Calculated properties

HSE06 run on MgTiGa2 (P4/mmm), +0.8% uniaxial strain along [001] (remark: without LO-TO splitting) finished: top optical phonon = 328 cm⁻¹
PET-MAD-S 1.6 (machine-learned potential) run on monoclinic InNbO₄, +1.5% shear, axes [100] and [010] (remark: without LO-TO splitting) finished: top optical phonon = 780 cm⁻¹ [lab value: unstrained InNbO4 (P2/c): highest zone-centre phonon = 817 cm⁻¹ (powder, Raman spectroscopy)]
r²SCAN+SOC run on BaAg₂Ga₂ (No. 139) finished: energy of formation = -0.32 eV per atom
r2SCAN run on TaPt (No. 51) (remark: without LO-TO splitting) finished: top optical phonon = 176 cm⁻¹
GFN1-xTB (tight binding) run on CGe₂Si₅ (No. 156), +2.25% shear, axes [11-20] and [1-100] finished: density of states within about 0.2 eV of the Fermi level = 0.100 states/eV per atom, energy relative to the unstrained cell = 0.845 meV/atom, shear stress = 0.571 GPa
HSE06 run on Al₃Co₂ (No. 164) finished: calculated band gap = 0.00 eV
EAM (force field) run on B2 NiAl, +4.5% shear, axes [110] and [001] finished: energy relative to the unstrained cell = 8.749 meV/atom, shear stress = 5.486 GPa
r2SCAN run on Ba2Ta2O7 (Cmcm), at 20 GPa finished: volume = 12.7 Å³ per atom
HSE06 run on SnGe₇ (No. 156) finished: calculated band gap = 0.00 eV [lab value: SnGe7 (alloy, Fd-3m): band gap = 0.44 eV (film, 295 K, micro-photoluminescence peak of the direct band-edge emission)]
r2SCAN run on FePtAl₂ (No. 123) (remark: without LO-TO splitting) finished: top optical phonon = 462 cm⁻¹
optB86b-vdW run on AlBNP (Pmm2) finished: density of states within about 0.2 eV of the Fermi level = 0.164 states/eV per atom, mean Fermi velocity = 8.413 10⁵ m/s
HSE06 run on D022 TaAl₃ (No. 139) finished: volume = 15.7 Å³ per atom [lab value: volume = 15.75 Å³/atom (293 K, diffraction)]
PBEsol run on hcp Li (No. 194) (remark: doubtful) finished: lowest optical phonon at the zone centre (negative if imaginary) = 95.63 cm⁻¹
HSE06 run on L12 Pt3In (Pm-3m), +2.4% uniaxial strain along [001] finished: density of states within about 0.2 eV of the Fermi level = 0.603 states/eV per atom, mean Fermi velocity = 4.825 10⁵ m/s, energy relative to the unstrained cell = 4.983 meV/atom, uniaxial stress, positive in tension = 3.941 GPa
rVV10 run on SrIn2I4 (C2/m), -1.6% biaxial strain in the (010) plane finished: calculated band gap = 2.19 eV
PBEsol run on HfTiPt2W2 (Imm2) finished: volume = 16.9 Å³ per atom
r²SCAN+rVV10 run on Pb₃SnSTe₃ (No. 160) finished: volume = 31.4 Å³ per atom
r2SCAN run on NaBiF₄ (No. 141) finished: density = 6.003 g/cm³, mean distance to the nearest neighbour = 2.380 Å, lattice constant a = 5.546 Å, lattice constant c = 11.08 Å, mean distance from the Na site to its 8 nearest neighbours = 2.433 Å
B1WC run on Hg₄S₃Te (No. 115) (remark: doubtful: the k-mesh, or the interpolation on it, may be too coarse) finished: calculated band gap = 0.42 eV
PBEsol run on TiCuAl₅ (No. 123) finished: volume = 15.6 Å³ per atom
MVS run on PbGe₉ (No. 160) finished: calculated band gap = 0.00 eV
SOGGA run on In₅GaAs₂Sb₄ (No. 5), +4.5% equibiaxial strain in (001), other strain components zero finished: energy relative to the unstrained cell = 39.97 meV/atom, mean in-plane stress, positive in tension = 4.183 GPa
LDA run on PdGa₂ (No. 140) (remark: doubtful: it includes the strain energy of another functional's geometry) finished: energy of formation = -0.44 eV per atom
vdW-DF3-opt1 run on Ti₃Ga₅ (No. 47) finished: volume = 15.2 Å³ per atom
PET-OMAD-S (machine-learned potential) run on MgCdSeTe (No. 160) (remark: without LO-TO splitting) finished: top optical phonon = 241 cm⁻¹
r²SCAN+D4 run on PoAlGaTe4 (I-4) finished: calculated smallest direct gap = 1.794 eV
BLYP+U run on HfTiN2O (I4mm) (remark: without LO-TO splitting) finished: top optical phonon = 762 cm⁻¹
HSE06 run on wurtzite BeTe, pressure: 1 GPa finished: calculated smallest direct gap = 3.609 eV [lab value: BeTe (zinc blende, F-43m) at ambient pressure: smallest direct gap = 4.1 eV (300 K, optical reflection)]
HSE06 run on MnGe (No. 198), pressure: 15 GPa (remark: doubtful) finished: volume = 13.4 Å³ per atom
HSE06 run on Th₂NAsO (No. 156) finished: calculated smallest direct gap = 1.711 eV
HSE06 run on Cd₂LaZn₃ (No. 191) (remark: doubtful: it includes the strain energy of another functional's geometry) finished: energy of formation = -0.25 eV per atom
r2SCAN run on LaFeGe₃ (No. 107) finished: density = 7.298 g/cm³, mean distance to the nearest neighbour = 2.468 Å, lattice constant a = 4.340 Å, lattice constant c = 9.969 Å, mean distance from the Fe site to its 5 nearest neighbours = 2.330 Å [lab value: a = 4.368 Å (single crystal, 300 K, single-crystal X-ray diffraction)]